Within GGA-PBEsol, K2Ta2Se3S [P3m1] (remark: doubtful) is found to have a static εr of 13.
Cs2UO4 [I4/mmm] (+2.25% biaxial strain in the (001) plane, other dimensions held) was studied in r²SCAN, where its static εr equals 15.
Within GGA-PBEsol, beta-GaN (-2.4% uniaxial strain along [110]) is found to have a static εr of 10. Experimentally, unstrained GaN (zincblende, F-43m) has a static permittivity of 9.4 (300 K).
Na4HgP2 [R-3m] (-1.5% uniaxial strain along [0001]) was studied in GGA-PBEsol (remark: doubtful), where its static εr equals 10.
ZrGeO4 [Cmmm] was studied in GGA-PBEsol, where its static εr equals 24.
Within r2SCAN+D3(BJ), C5H5NSe3 [P-1] (remark: doubtful) is found to have a static εr of 5.
Within GGA-PBEsol, CsNa2P [Fm-3m] (remark: doubtful) is found to have a static εr of 38.
CaC2 [P-1] (started as P-1 (form 2)) was studied in GGA-PBEsol, where its static εr equals 9.
dolomite (CaMgC2O6) (+1.6% uniaxial strain along [11-20], other dimensions held) was studied in GGA-PBEsol, where its static εr equals 8. Measurements on unstrained CaMgC2O6 (dolomite, R-3) find a static permittivity of 6.8 (at GHz frequency).
Within GGA-PBEsol, KHgSe [C2/m] (on the lattice of KHgS) (remark: doubtful) is found to have a static εr of 14.
MgScAlHfO6 [R3] was studied in GGA-PBEsol, where its static εr equals 16.
Within GGA-PBEsol, CdTeO4 [Pmn21] (remark: doubtful) is found to have a static εr of 11.
Ti4N2O5 [I4cm] was studied in GGA-PBEsol, where its static εr equals 46.
ScYSe3 [P21/m] was studied in GGA-PBEsol (remark: doubtful), where its static εr equals 18.
C6H6Al2F2O4 [P-1] was studied in r2SCAN+D4, where its static εr equals 4.
Ga2SiSe [I-42d] was studied in GGA-PBEsol (remark: doubtful), where its static εr equals 16.
Within GGA-PBEsol, RbHgTlCl6 [P312] is found to have a static εr of 9.
AlAu3O6 [P-1] was studied in GGA-PBEsol (remark: doubtful: it relaxed to a cell whose proportions differ from the given one's by over 8%), where its static εr equals 10.
TiSSe [I212121] (+1% uniaxial strain along [010]) was studied in GGA-PBEsol, where its static εr equals 12.
Within GGA-PBEsol, Ba2PbTiO6 [Fm-3m] (+2% biaxial strain in the (001) plane) is found to have a static εr of 84.
La2Si2O7 [P21] was studied in r2SCAN+D3(BJ), where its static εr equals 35.
Sc3In2N5 [Immm] (+3% biaxial strain in the (100) plane, other dimensions held) was studied in r²SCAN (remark: doubtful), where its static εr equals 69.
Ca2Sb2O7 [P21] was studied in GGA-PBEsol (remark: doubtful), where its static εr equals 19.
ZrO2 [Pca21] was studied in GGA-PBEsol, where its static εr equals 26. In experiments on ZrO2 (phase not stated), the static permittivity is 25 (gate dielectric).
Within GGA-PBEsol, Y2O3 [Pbca] is found to have a static εr of 18. Measurements on Y2O3 (Ia-3) find a static permittivity of 15 (gate dielectric).
Li3N [P6/mmm] (-1% biaxial strain in the (0001) plane) was studied in r2SCAN+D4, where its static εr equals 10. When unstrained Li3N (P6/mmm) is measured, the static permittivity is 6 (along c, infrared reflectivity).
Ba2NbIrO6 [Fm-3m] was studied in GGA-PBEsol (remark: doubtful), where its static εr equals 23.
Cd2Zn2S3Se [P3m1] was studied in GGA-PBEsol (remark: doubtful), where its static εr equals 10.
Within r²SCAN, Ca2SrUO6 [R-3] is found to have a static εr of 12.
Within SG4, RbVN2 [Fd-3m] (remark: doubtful) is found to have a static εr of 66.
alpha-Na2UO4 was studied in r²SCAN, where its static εr equals 10.
NaLiV2S4 [P-3m1] was studied in GGA-PBEsol (remark: doubtful), where its static εr equals 17.